When a neutral Bi vacancy (site 2 of 3) in ScGeBi3Te7 [P3m1] (36-atom cell, from the pure elements) is calculated with SevenNet-0 (machine-learned potential) (remark: doubtful: it includes the strain energy of another functional's geometry), the formation energy is 0.98 eV.
We ran r2SCAN on a neutral fluorine interstitial (Fᵢ) in Ge₂BiSbTe₅ [Cm] (36-atom cell, μ_i = μ_i(pure element)) (remark: doubtful: it includes the strain energy of another functional's geometry) and found that its formation energy is -1.36 eV.
We ran PBEsol on a neutral lithium vacancy defect (Vac_Li) (6-fold site) in dilithium chromate (Li₂CrO₄) [Cmcm] (28-atom cell, μ_i = μ_i(pure element)) and found that its formation energy is 5.60 eV.
We ran PBE on the (112̄0) facet of sodium bismuth tetrafluoride (NaBiF₄) [R3̄m] (6.2 Å thin film) and found that its valence band maximum below the vacuum level is 6.47 eV.
We ran HSE06@PBE on AgAsO₂ [C2] and found that its theoretical band gap is 3.56 eV.
We ran PBE on the (010) surface of Pt2Mo-type VNi2 [Immm] (8.9 Å film) and found that its work function is 4.51 eV.
When NbO2 [I41/a] is calculated with PBE, the lattice parameter a is 9.714 Å and the c is 6.042 Å.
We ran rev-vdW-DF2 on arsenic incorporated on the tellurium sublattice (As_Te) (site 1 of 3) in Mo₂SeTe₃ [P2₁/m] (8.33% As-doped) and found that its theoretical highest occupied to lowest unoccupied eigenvalue gap is 0.000 eV.
We ran vdW-DF-cx on the (101̄0) facet of alpha-gallium mononitride (11.0 Å thin film) and found that its theoretical direct band gap is 1.549 eV. In experiments on bulk GaN (P63mc), the band gap is 3.4 eV (bulk).
We ran PBEsol on In₄AlP₃As₂ [R3m] and found that its effective mass of electrons is 0.04 m_0.
We ran PBEsol on the (001) facet of Co₂Pd [Immm] (11.9 Å thin film) and found that its mean nearest-neighbour distance is 2.468 Å, its z_max − z_min of the slab's atomic positions is 10.27 Å and its shortest nearest-neighbor distance is 2.456 Å.
When sodium nitrite (NaNO₂) [Imm2] is calculated with r2SCAN, the lattice parameter a is 3.457 Å, the b-axis lattice constant is 5.383 Å and the c is 5.498 Å. In the lab, it shows a = 3.518, b = 5.382, c = 5.535 Å (120 K, on the paper's own axes).
We ran PBE on the (110) facet of PtNi₄Al₅ [P4/mmm] (4.1 Å thin film) and found that its work function is 4.64 eV.
We ran PBE on Ca2Au2Pb [P4/mbm] and found that its average DOS within approximately ±0.4 eV of the Fermi level is 0.421 states/eV per atom.
When the (112̄0) facet of hexagonal zinc monosulfide (3.8 Å thin film) is calculated with r2SCAN+rVV10, the theoretical band gap is 3.61 eV. When bulk ZnS (2H, P63mc) is measured, the band gap is 3.91 eV (2 K, gap at Gamma).
We ran LDA on CrGaS₂Br₂ [Pmm2] and found that its maximum site-projected spin moment is 3.168 μB.